According to PBE, K2ZnTe2 in Ibam has a computed VBM–CBM gap of 2.0 eV. In the lab, it shows a band gap of 3.0 eV (powder, optical).
According to PBEsol, brookite titanium dioxide in Pbca has a ΔHf of -3.1 eV/atom. Experiment gives it a formation enthalpy of -941.8 kJ/mol (brookite, 298 K).
At the PBE level, fcc silver shows a ν_VRH of 0.361, a longitudinal sound speed in the polycrystalline material of 3.576 km s⁻¹, a transverse elastic wave velocity in the polycrystal of 1.668 km s⁻¹ and a Debye temperature from elastic wave velocities of 214.1 K. Measurements on Ag (Fm-3m) find a Poisson's ratio of 0.37 (fcc, annealed), a longitudinal speed of sound of 3600 m/s (typical value), a transverse speed of sound of 1.61 km/s (polycrystal, 295 K) and a Debye temperature of 212 K (fcc, at T near the Debye temperature, x-ray diffraction).
At the r²SCAN+D3(BJ) level, a neutral sulfur interstitial (Sᵢ) in ordered MoS₀.₇₅Se₁.₂₅ in P3m1 (36-atom supercell) shows a computed energy gap between occupied and unoccupied states of 0.026 eV.
According to PBE, a (001)-oriented surface of Pd (palladium) in Fm-3m (5.9 Å thick film) has an avg. NN distance rNN of 2.764 Å, a z_max − z_min of the slab's atomic positions of 3.877 Å and a minimum nearest-neighbour distance of 2.764 Å.
At the RPBE level, the (001) surface of PbBi in Fm-3m (6.4 Å film) (remark: doubtful: it includes the strain energy of another functional's geometry) shows a surface energy γ of 0.0 J/m2.
According to PBE, titanium replacing bismuth (Ti_Bi) in Bi₂O₂Se (bismuth oxyselenide) in I4/mmm (sublattice concentration 1/10) has an a-axis lattice constant of 3.905 Å, a c-axis lattice parameter of 12.32 Å, a mean dopant–neighbour distance over the 4 closest atoms of 1.976 Å and a relative change in mean atomic volume of -1.798 %.
At the PBE+D3(BJ) level, chlorine replacing selenium (Cl_Se) (6-fold site) in rhombohedral bismuth selenide (4.76% Cl-doped) shows an a-axis lattice constant of 4.168 Å, a c-axis lattice parameter of 28.49 Å, a mean dopant–neighbour distance over the 6 closest atoms of 3.150 Å and a relative change in mean atomic volume of 1.345 %.
According to HSE06@PBE, CaMg₂Sb₂(0001) in P-3m1 (22.4 Å thick film) has a computed VBM–CBM gap of 1.7 eV.
According to mBJ, MoSSe in P-6m2 (with +0.8% equibiaxial strain applied parallel to (0001)) has a computed largest spacing between adjacent energy levels near the Fermi level of 0.497 eV and a computed energy gap between occupied and unoccupied states of 0.497 eV. Measurements on MoSSe (P3m1) find a band gap of 1.96 eV (film, 1 layer, 13 K, scanning tunnelling spectroscopy).
According to LDA, tungsten replacing molybdenum (W_Mo) (next to 6 Se) in MoSeTe in P-6m2 (sublattice concentration 1/8) (remark: doubtful: it includes the strain energy of another functional's geometry) has a substitutional energy of 0.4 eV.
At the r2SCAN level, Ac2O2BrCl in P4mm shows a V/N of 23 Å3/atom.
According to r2SCAN, bismuth replacing tin (Bi_Sn) in Co₄Nb₄PbSn₃ in P-43m (sublattice concentration 1/6) (remark: doubtful: the moment doesn't fit the electron count, so bands are partly filled on this k-mesh) has a total magnetization of the cell of 0.654 μ_B and a maximum local spin moment of 0.100 μ_B.
At the optB88-vdW level, CaSiTe3 in R3m shows a density of states within about 0.2 eV of the Fermi energy of 0.758 states/eV per atom.
According to PBEsol, the (100) surface of InGa4P5 in Imm2 (7.9 Å film) has a computed smallest valence-to-conduction band gap at the same k-point of 1.266 eV.
At the r2SCAN level, a neutral tellurium-site vacancy (v_Te) (next to 2 Ga and 1 V) in GaTe₄V in P2/m (24-atom simulation cell, with respect to the elemental phases) (remark: doubtful: it includes the strain energy of another functional's geometry) shows an E_f of 0.6 eV.
According to r2SCAN, C substituting for P in Y2PF3 in Cmmm (1 in 4) has an a-axis lattice constant of 7.871 Å, a lattice parameter b of 8.596 Å, a c-axis lattice parameter of 4.071 Å, a mean dopant–neighbour distance over the 4 closest atoms of 2.547 Å and a relative change in mean atomic volume of -3.886 %.
According to PBE, CaHf₄O₁₂SnZn₂ in Immm has a CBM effective mass of 0.76 m_0.
According to revPBE, a neutral germanium antisite on the silicon site (Ge_Si) (next to 3 Ge and 1 Si) in ordered Si₀.₅Ge₀.₅ in Pmc2₁ (in the germanium-rich limit, using a cell of 24 atoms) (remark: doubtful: it includes the strain energy of another functional's geometry) has an E_f of 0.1 eV.
At the PBE+D3(BJ) level, a 2D sheet of ordered InTe₀.₅Se₀.₅ in R3m (thickness of 2 layers) (remark: doubtful) shows an IP of 5.5 eV.
According to PBE, carbon replacing phosphorus (C_P) in PPt₅Zn in P4/mmm (sublattice concentration 1/4) (remark: doubtful) has a density of states within about 0.4 eV of the Fermi energy of 0.477 states/eV per atom.
At the PBE level, AgAs₂Co in P-3m1 shows an a-axis lattice constant of 3.795 Å, a c-axis lattice parameter of 5.512 Å, a theoretical density of 7.647 g/cm³, an avg. NN distance rNN of 2.492 Å and a minimum nearest-neighbour distance of 2.404 Å.
According to AM05, a neutral Ti-on-Ta antisite in TiTaN2 in P-3m1 (36-atom cell, from the pure elements) (remark: doubtful: it includes the strain energy of another functional's geometry) has an E_f of -0.9 eV.
According to PET-OMat-S (machine-learned potential), CGeSi₂(11-20) in R3m (6.9 Å thick film) has a surface energy γ of 0.5 J/m2.
At the PET-OMAD-S (machine-learned potential) level, HgZnSnSe2S2 in C2 shows a Voigt–Reuss–Hill shear modulus of 17.45 GPa, a VRH Young's modulus of 43.97 GPa, a largest normal-mode wavenumber at the simulation cell's Brillouin-zone center of 327.7 cm^-1, an energy relative to the composition-weighted average of HgZnSnS₄ and HgZnSnSe₄ in their I-4 forms of 1.233 meV atom⁻¹, a ν_VRH of 0.260 and a longitudinal sound speed in the polycrystalline material of 3.071 km s⁻¹.
According to PBE, Ni₃Ta(100) in Pmmn (4.3 Å thick film) has an avg. NN distance rNN of 2.452 Å, a z_max − z_min of the slab's atomic positions of 2.211 Å and a minimum nearest-neighbour distance of 2.450 Å.
At the HSE06@PBE level, GeN₄Si₂(010) in P2₁/m (4.4 Å thick film) shows an IP of 6.8 eV.
According to rev-vdW-DF2, antimony replacing tellurium (Sb_Te) (site 1 of 3) in ordered W₀.₅Mo₀.₅S₀.₅Te₁.₅ in P3m1 (8.33% Sb-doped) (remark: doubtful: the moment doesn't fit the electron count, so bands are partly filled on this k-mesh) has a total magnetization of the cell of 0.622 μ_B and a maximum local spin moment of 0.068 μ_B.
At the PBE level, Li4Zn3CdAs4 in P-43m shows a theoretical density of 4.737 g/cm³, an avg. NN distance rNN of 2.599 Å, an a-axis lattice constant of 6.064 Å, a mean bond length at the Cd site for 4-fold coordination of 2.709 Å and a mean bond length at the Zn site for 4-fold coordination of 2.599 Å.
At the PBEsol level, the (001) surface of Ta2WSi6 in C222 (6.5 Å film) shows a work function Φ of 4.1 eV.
At the PBEsol level, a film with its surfaces parallel to the (0001) planes of SiO₂ (silica) (about 13 Å thick, with selenium in place of the outermost oxygen) shows an avg. NN distance rNN of 1.662 Å, a thickness between the outermost atoms of 13.65 Å and a distance from a substituted site to the nearest host atom in the film of 2.072 Å.
According to PBE, a neutral Hf vacancy (site 1 of 2) in GeHf3O8 in C2 (24-atom cell) has a computed largest spacing between adjacent energy levels near the Fermi level of 2.646 eV and a computed energy gap between occupied and unoccupied states of 0.078 eV.